Computed values

MACE-MPA-0 (machine-learned potential) run on CdInYLa [F-43m] finished: volume = 28.6 Å³/atom
r²SCAN+rVV10 run on Ag5Cu2 [C2/m] finished: density of states within about 0.2 eV of the Fermi level = 0.266 states/eV per atom
MACE-MPA-0 (machine-learned potential) run on SnMgTe2 [R-3m] finished: volume = 29.9 Å³/atom
OFR2 run on ilmenite TiSnO3 finished: calculated band gap = 1.39 eV [measured: band gap = 1.82 eV (powder, diffuse reflectance)]
HSE06+D3 run on AlSeI [C2/m] finished: volume = 34.1 Å³/atom
PET-OMAD-S (machine-learned potential) run on Cd2GeSiAsP3 [P1] finished: volume = 22.2 Å³/atom
r²SCAN run on Co6TiHfSc4 [I4/mmm] (remark: doubtful) finished: magnetic moment = 0.21 μB/atom
DFT-LDA run on LaClBrI [R3m] finished: formation energy = -2.18 eV/atom